Compound	Space group	experiment	Theory	Result
Ga2AlSb3 (gallium aluminum antimonide)	I-4m2	-	GW (G0W0@r2SCAN)	calculated direct gap Eg^dir 1.22 eV; QP weight at the VBM 0.77; renormalisation factor Z at the conduction-band minimum 0.78; calculated fundamental gap including spin–orbit effects 1.01 eV; calculated SOC-corrected minimum direct gap 1.01 eV
FeGd2SbO7	Imma	FeGd2SbO7 (cubic pyrochlore, Fd-3m): band gap = 2.15 eV (powder, UV-visible absorption)	HSE06	calculated direct gap Eg^dir 3.61 eV; calculated fundamental gap including spin–orbit effects 3.40 eV
AlRu2O6 (aluminum ruthenium oxide)	P321	-	HSE06	calculated direct gap Eg^dir 0.66 eV
CdICl	P21/m	-	HSE06	calculated direct gap Eg^dir 3.51 eV; calculated fundamental gap including spin–orbit effects 3.25 eV; calculated SOC-corrected minimum direct gap 3.32 eV
Ag2CuVTe4	P-42m	-	HSE06	calculated direct gap Eg^dir 1.23 eV; calculated fundamental gap including spin–orbit effects 1.03 eV; calculated SOC-corrected minimum direct gap 1.23 eV
WNaKO2F4	P4/nmm	-	HSE06	calculated direct gap Eg^dir 4.07 eV; calculated fundamental gap including spin–orbit effects 4.06 eV; calculated SOC-corrected minimum direct gap 4.06 eV
lead(II) titanate (PbTiO3)	C2/m	-	HSE06	calculated direct gap Eg^dir 3.75 eV; calculated fundamental gap including spin–orbit effects 3.24 eV; calculated SOC-corrected minimum direct gap 3.56 eV
anti-Ruddlesden-Popper Bi2Ba4O	-	-	GW (G0W0@r2SCAN)	calculated direct gap Eg^dir 1.38 eV; QP weight at the VBM 0.76; renormalisation factor Z at the conduction-band minimum 0.77; calculated fundamental gap including spin–orbit effects 0.87 eV; calculated SOC-corrected minimum direct gap 0.87 eV
CrVO3 (chromium vanadium oxide)	P1	-	HSE06	calculated direct gap Eg^dir 2.64 eV
C15H9BrCl2O	P-1	-	HSE06	calculated direct gap Eg^dir 2.89 eV; calculated fundamental gap including spin–orbit effects 2.88 eV
ScSr2SbO6	P21/c	-	HSE06	calculated direct gap Eg^dir 5.71 eV; calculated fundamental gap including spin–orbit effects 5.71 eV; calculated SOC-corrected minimum direct gap 5.71 eV
Cs3AuSi4 (cesium gold silicide)	Pmmn	-	HSE06	calculated direct gap Eg^dir 1.43 eV; calculated fundamental gap including spin–orbit effects 1.20 eV; calculated SOC-corrected minimum direct gap 1.34 eV
ZrSrSi3O9	P-6c2	-	HSE06	calculated direct gap Eg^dir 6.70 eV; calculated fundamental gap including spin–orbit effects 6.52 eV
MgBaSbF	P4/nmm	-	GW (G0W0@r2SCAN)	calculated direct gap Eg^dir 2.24 eV; QP weight at the VBM 0.78; renormalisation factor Z at the conduction-band minimum 0.80; calculated fundamental gap including spin–orbit effects 2.04 eV; calculated SOC-corrected minimum direct gap 2.04 eV
Tl2U2S5 (thallium uranium sulfide)	Cmce	-	HSE06	calculated direct gap Eg^dir 1.77 eV
CaCoTa2N4	Cmcm	-	HSE06	calculated direct gap Eg^dir 0.24 eV